Calculated properties

rhombohedral Au₂RhBa in R3̄m, fixed BaRhCu₂ cell / BEEF-vdW / mean density of states in a window of roughly ±0.2 eV centred on EF: 0.708 states/eV per atom / average vF: 3.773 10⁵ m/s
TiNbMoSi5 in P4/mmm, on the lattice of TiNbMoAl5 / HSE06 hybrid DFT / mean density of states in a window of roughly ±0.2 eV centred on EF: 0.836 states/eV per atom
TaNb3Se2 in P4mm, +1.5% biaxial strain in the (001) plane / HSE06+D3(BJ) / mean density of states in a window of roughly ±0.2 eV centred on EF: 0.381 states/eV per atom / E(ε) − E(0): 9.391 meV/atom / mean in-plane stress (negative in compression): 5.852 GPa
Cu6ZnAl in P-6m2 / r2SCAN meta-GGA / mean density of states in a window of roughly ±0.2 eV centred on EF: 0.306 states/eV per atom
Ta2MoCB2 in Pm / AM05 / mean density of states in a window of roughly ±0.2 eV centred on EF: 0.365 states/eV per atom
tetragonal InTi₂TaB in P4/mmm / AM05 / mean density of states in a window of roughly ±0.2 eV centred on EF: 0.688 states/eV per atom
B2 AlRh, -3% biaxial strain parallel to (110), zero out-of-plane strain / rev-vdW-DF2 / mean density of states in a window of roughly ±0.2 eV centred on EF: 0.276 states/eV per atom / average vF: 5.540 10⁵ m/s / E(ε) − E(0): 38.74 meV/atom / mean in-plane stress (negative in compression): -16.71 GPa
tetragonal ordered RuNiGe₀.₅Si₀.₅ in P4mm / rev-vdW-DF2 / mean density of states in a window of roughly ±0.2 eV centred on EF: 1.164 states/eV per atom / spin polarization P close to the Fermi level: -21.90 % / largest on-site spin moment: 0.631 Bohr magnetons
orthorhombic Co₄Ir₃Ni in C222 / DFT (PBEsol) / mean density of states in a window of roughly ±0.2 eV centred on EF: 1.339 states/eV per atom / spin polarization P close to the Fermi level: -8.45 % / largest on-site spin moment: 1.246 Bohr magnetons
tetragonal In₄BiNi in P4/mmm / WC+SOC / mean density of states in a window of roughly ±0.2 eV centred on EF: 0.432 states/eV per atom
cubic InPd₃ in Pm3̄m, (111) plane strained biaxially by -0.75% / HSE06 hybrid DFT (remark: doubtful: the k-mesh, or the interpolation on it, may be too coarse) / mean density of states in a window of roughly ±0.2 eV centred on EF: 0.489 states/eV per atom
tetragonal Au₂TaMg in P4/mmm / DFT (PBEsol) / mean density of states in a window of roughly ±0.2 eV centred on EF: 0.572 states/eV per atom / average vF: 6.550 10⁵ m/s / Hill-averaged shear modulus GH: 52.07 GPa / VRH Young's modulus: 138.7 GPa / elastic constant C11: 189.9 GPa / elastic constant C12: 101.9 GPa
Heusler FeCo₂Si, (001) plane strained biaxially by +2.25% / DFT-LDA / mean density of states in a window of roughly ±0.2 eV centred on EF: 1.345 states/eV per atom / average vF: 2.009 10⁵ m/s / spin polarization P close to the Fermi level: -65.89 % / largest on-site spin moment: 2.464 Bohr magnetons / E(ε) − E(0): 4.014 meV/atom / mean in-plane stress (negative in compression): 3.661 GPa [measured: unstrained FeCo2Si (L2_1 full Heusler, Fm-3m): ordered moment 2.6 μB (for Fe, 300 K, XMCD at L2)]
orthorhombic SnPdY₂ in Amm2 / OFR2 / mean density of states in a window of roughly ±0.2 eV centred on EF: 0.564 states/eV per atom / average vF: 3.358 10⁵ m/s
trigonal RhIrBaO₆ in P312, +1% [0001] uniaxial strain / MN15-L / mean density of states in a window of roughly ±0.2 eV centred on EF: 0.339 states/eV per atom
cubic InBa₃O in Pm3̄m, (001) plane strained biaxially by +1% / BLYP / mean density of states in a window of roughly ±0.2 eV centred on EF: 0.992 states/eV per atom / E(ε) − E(0): 0.829 meV/atom / mean in-plane stress (negative in compression): 0.372 GPa
tetragonal GaNi₂Pt in P4/mmm / DFT-LDA / mean density of states in a window of roughly ±0.2 eV centred on EF: 0.988 states/eV per atom / average vF: 2.494 10⁵ m/s / spin polarization P close to the Fermi level: -16.80 % / largest on-site spin moment: 0.192 Bohr magnetons
cubic MgSrBa₂ in F4̄3m / rev-vdW-DF2 (remark: doubtful) / mean density of states in a window of roughly ±0.2 eV centred on EF: 1.172 states/eV per atom / average vF: 2.539 10⁵ m/s
TaSnSe2 in P-6m2, -0.75% uniaxial strain along [1-100] / DFT (PBEsol) / mean density of states in a window of roughly ±0.2 eV centred on EF: 0.400 states/eV per atom / average vF: 5.148 10⁵ m/s / E(ε) − E(0): 0.487 meV/atom / longitudinal stress in uniaxial tension (+) or compression (−): -0.928 GPa
Cu3Au-type Ni₃Pt / SCAN / mean density of states in a window of roughly ±0.2 eV centred on EF: 1.180 states/eV per atom / average vF: 2.932 10⁵ m/s / spin polarization P close to the Fermi level: -73.07 % / largest on-site spin moment: 0.903 Bohr magnetons
orthorhombic Sn₃Si₆C in Imm2 / DFT (PBEsol) / mean density of states in a window of roughly ±0.2 eV centred on EF: 0.134 states/eV per atom / Hill-averaged shear modulus GH: 41.13 GPa / VRH Young's modulus: 105.4 GPa / polycrystalline Poisson's ratio ν (Hill average): 0.281 / Vickers hardness HV from an empirical formula: 6.211 GPa / longitudinal wave velocity of the polycrystalline aggregate: 5.712 km s⁻¹
rhombohedral LaCa₂N₂ in R3̄m / TM / mean density of states in a window of roughly ±0.2 eV centred on EF: 0.190 states/eV per atom
monoclinic ordered PtSi₀.₂₅Ge₀.₇₅ in Cm / TASK / mean density of states in a window of roughly ±0.2 eV centred on EF: 0.302 states/eV per atom
β1-AlCu₃ in Fm3̄m, +1% [001] uniaxial strain / DFT-LDA / mean density of states in a window of roughly ±0.2 eV centred on EF: 0.255 states/eV per atom / average vF: 12.19 10⁵ m/s